Simulation summary

## C3H2F6O4S2 (P21, #4), at p = 1 GPa
rVV10 results
cell volume per atom: 11.6 A^3/atom
experimental value: C3H2F6O4S2 (P21) at ambient pressure: volume = 13.13 Å³/atom (294 K, diffraction)

## Ca2Ni3P (R-3m, #166)
MS0 results
cell volume per atom: 15.1 A^3/atom